We ran SCAN on AgNiGaAl (P4mm) and found that its density of states within about 0.2 eV of the Fermi level is 0.249 states/eV per atom and its mean Fermi velocity is 8.905 10⁵ m/s.
When half-Heusler MgPtSb (F-43m) (+1% biaxial strain in the (110) plane) is calculated with DFT-r2SCAN, the volume is 21.0 Å³ per atom.
We ran BLYP on Zn4STe3 (R3m) (remark: doubtful: it includes the strain energy of another functional's geometry) and found that its formation energy is -0.55 eV per atom.
When Ba2HfZrO6 (Fm-3m) (under biaxial strain of -1% in the (001) plane) is calculated with BEEF-vdW, the lowest optical phonon at the zone centre (negative if imaginary) is -40.28 cm⁻¹.
When Li2Sr2BrCl5 (P1) (in the Li2Ca2BrCl5 lattice) is calculated with DFT-HSE06, the calculated band gap is 6.42 eV.
We ran DFT-PBEsol on TiFeO3 (Amm2) and found that its magnetic moment is 0.80 μB per atom.
When BaAg2S2 (I41/amd) is calculated with DFT-r2SCAN, the volume is 26.8 Å³ per atom. Measurements on BaAg2S2 (P-3m1) find a volume of 23.97 Å³/atom (diffraction).
When Ba2PdCu (Amm2) is calculated with DFT-PBEsol, the formation energy is -0.26 eV per atom.
We ran SevenNet-0 (machine-learned potential) on ZrTi2GeO8 (Pmmm) (remark: doubtful: the cell and its end members may not have kept one structure) and found that its energy of mixing from Zr3GeO8 and Ti3GeO8 in the Pmmm structure is 34.63 meV/atom.
We ran HSEsol on Ta3Ru (Fm-3m) and found that its calculated band gap is 0.00 eV.
When BaSrGa2Al2 (P4mm) is calculated with DFT-PBEsol, the density of states within about 0.4 eV of the Fermi level is 0.363 states/eV per atom.
We ran DFT-r2SCAN on BP (P63/mmc) and found that its density of states within about 0.2 eV of the Fermi level is 0.236 states/eV per atom, its mean Fermi velocity is 11.24 10⁵ m/s and its energy relative to the zinc blende structure is 1357 meV/atom.
We ran PET-MAD-S 1.6 (machine-learned potential) on orthorhombic LaTaO4 (under biaxial strain of +3% in the (100) plane) and found that its volume is 14.2 Å³ per atom. Measurements on unstrained LaTaO4 (Cmc21) find a volume of 13.63 Å³/atom (diffraction).
When irarsite (IrAsS) (P2_13) is calculated with DFT-r2SCAN, the volume is 16.4 Å³ per atom.
When NiAl (P213) is calculated with DFT (LDA), the volume is 11.6 Å³ per atom. In the lab, NiAl (Pm-3m) shows a volume of 11.96 Å³/atom (diffraction).
When Hf2CuAs4 (P-4m2) is calculated with DFT-PBEsol, the density of states within about 0.2 eV of the Fermi level is 0.219 states/eV per atom, the shear modulus (Hill average) is 54.97 GPa, the Young's modulus (Hill average) is 143.4 GPa, the elastic constant C11 is 204.7 GPa, the elastic constant C12 is 95.57 GPa and the elastic constant C13 is 95.57 GPa.
We ran DFT-r2SCAN on Ge2PtS2Te (P3m1) and found that its lowest optical phonon at the zone centre (negative if imaginary) is -58.61 cm⁻¹.
When LuSeF (P4/nmm) is calculated with DFT-r2SCAN (remark: without LO-TO splitting), the highest zone-center phonon is 324 cm⁻¹.
When LaAu4Pd (F-43m) is calculated with DFT-HSE06, the formation energy is -0.57 eV per atom.
When LiInSSe (I2_12_12_1) (+3% strain along [100], no Poisson relaxation) is calculated with PET-MAD-S 1.6 (machine-learned potential), the energy relative to the unstrained cell is 3.259 meV/atom and the uniaxial stress, positive in tension is 1.405 GPa.
When B7N4As3 (I-4m2) (in the B7N4P3 lattice) is calculated with DFT-r2SCAN, the mean distance to the nearest neighbour is 1.729 Å and the mean distance from the As site to its 4 nearest neighbours is 1.900 Å.
We ran DFT-HSE06 on Nb6C2ON3 (Cm) and found that its volume is 11.5 Å³ per atom.
When Ca2Au2PSb (P3m1) (at 4 GPa) is calculated with SevenNet-l3i5 (machine-learned potential), the volume is 21.9 Å³ per atom.
We ran AM05 on ZrCoGe2Si2 (R3m) and found that its density of states within about 0.2 eV of the Fermi level is 0.283 states/eV per atom.
When TiPO4 (Cmcm) is calculated with PET-OMAD-S (machine-learned potential), the volume is 10.6 Å³ per atom. In experiments on TiPO4 (Cmcm), the volume is 11.09 Å³/atom (diffraction).
When CsRb2Au3P2 (R-3m) is calculated with DFT-r2SCAN, the electron effective mass is 0.35 electron masses.
When SnSiO4 (I-4) (at 5 GPa) is calculated with DD-RSH-CAM, the calculated band gap is 6.93 eV.
When ZnTl2SnSb4 (I-42m) is calculated with DFT-PBEsol, the lowest optical phonon at the zone centre (negative if imaginary) is 27.87 cm⁻¹.
When La3Zn (P4/mmm) is calculated with DFT-HSE06 (remark: doubtful: it includes the strain energy of another functional's geometry), the formation energy is -0.16 eV per atom.
We ran r²SCAN+D3(BJ)-ATM on MgCd3S2Se2 (R3m) and found that its mean electronic relative permittivity is 5.447 and its long-wavelength refractive index (mean over directions) is 2.334.
We ran PET-OMAD-S (machine-learned potential) on NbW3 (Immm) (remark: without LO-TO splitting) and found that its highest zone-center phonon is 249 cm⁻¹.
When Al8NP7 (P-4m2) is calculated with TPSSh, the calculated band gap is 1.51 eV.